Compound; Symmetry; System; Theory; Remark; Result; measured
monoclinic Li2Al2Se3Te; C2; -; DFT (LDA); -; formation energy -0.97 eV/atom; -
tetragonal SNF; P-421c; P = 1 GPa; HSE06+D3(BJ); -; calculated band gap 4.82 eV; -
CaZnAsN; P4/nmm; -; DFT (r2SCAN); -; formation energy -0.48 eV/atom; -
tetragonal CaYSe2; P4/mmm; -; SCAN+rVV10; -; volume 24.5 Å³/atom; -
tetragonal Na2ClI; I-42d; -; DFT-PBEsol; -; "elastic constant C44 4.18 GPa; highest zone-centre vibration of the computed cell 199.8 cm⁻¹; Poisson's ratio (Hill average) 0.437; longitudinal speed of sound in a polycrystal 2.566 km/s; transverse speed of sound in a polycrystal 0.858 km/s; elastic Debye temperature 88.19 K"; -
InBiTa2O8; P-1; -0.8% biaxial strain in the (001) plane; DFT-PBEsol; -; lowest optical phonon at the zone centre (negative if imaginary) 54.04 cm⁻¹; -
monoclinic YBS3; C2/m; -; DFT-PBEsol; doubtful: two programs disagree under PBEsol; electron effective mass 1.11 m_e; -
trigonal MgZnSe2; P3m1; under uniaxial strain of -3% in the [0001] direction; WC; -; calculated smallest direct gap 1.552 eV; -
tetragonal CsRbCd2P2; P4mm; under biaxial strain of +0.8% in the (001) plane; DFT (r2SCAN); -; "energy relative to the unstrained cell 0.735 meV/atom; mean in-plane stress, positive in tension 0.490 GPa"; -
NaAsSe2; R3m; -; DFT-PBEsol; -; electron effective mass 0.14 m_e; -
trigonal SnMgTe2; P3m1; -; r²SCAN+rVV10; without LO-TO splitting; highest zone-center phonon 279 cm-1; -
monoclinic AuPS2; Cm; ε = +2.4% along [001], all other strain components zero; r²SCAN+D4; -; "energy relative to the unstrained cell 2.586 meV/atom; uniaxial stress, positive in tension 1.668 GPa"; -
cubic Sr2AgAs; Fm-3m; -; HSE03; -; calculated smallest direct gap 0.432 eV; -
rhombohedral Sc3GaAlN5; R3m; under uniaxial strain of +3% in the [0001] direction; HSEsol; -; calculated band gap 3.18 eV; -
tetragonal HfPtPdCu; I-4m2; under biaxial strain of +2.4% in the (001) plane; DFT-PBEsol; doubtful; energy relative to the unstrained cell 13.61 meV/atom; -
monoclinic InSbV2O8; P2; -; DFT (r2SCAN); without LO-TO splitting; highest zone-center phonon 928 cm-1; -
ScPtPdIn; F-43m; -; hybrid DFT (HSE06); -; "density of states within about 0.2 eV of the Fermi level 0.376 states/eV per atom; mean Fermi velocity 8.488 10⁵ m/s"; -
ZrGaAl2; I4/mmm; -; DFT-PBEsol; -; volume 17.2 Å³/atom; -
cubic Nb6SbAl; Pm-3; in the Nb6WAl lattice; hybrid DFT (HSE06); -; calculated band gap 0.00 eV; -
Ga3AlN4; I-42m; +2.4% biaxial strain in the (001) plane; hybrid DFT (HSE06); -; calculated smallest direct gap 3.358 eV; Ga3AlN4 (alloy, P63mc): band gap = 3.95 eV (film, 106 nm, 300 K, spectroscopic ellipsometry)
ZnTlAsSe; R3m; -; hybrid DFT (HSE06); without LO-TO splitting; highest zone-center phonon 218 cm-1; -
Sc4Al2CN; P-3m1; -; DFT-PBEsol; -; "elastic constant C33 210.1 GPa; elastic constant C44 61.45 GPa; Poisson's ratio (Hill average) 0.229; longitudinal speed of sound in a polycrystal 7.636 km/s; transverse speed of sound in a polycrystal 4.527 km/s; elastic Debye temperature 586.8 K"; -
ZnYScAl; F-43m; -; DFT (r2SCAN); -; "electron-phonon coupling constant λ 0.250; electrons' mean free path at 300 K 6.573 nm"; -
orthorhombic Mg3ZnO4; Cmmm; under biaxial strain of +3.6% in the (001) plane; PET-MAD-S 1.6 (machine-learned potential); -; "energy relative to the unstrained cell 26.16 meV/atom; mean in-plane stress, positive in tension 11.74 GPa"; -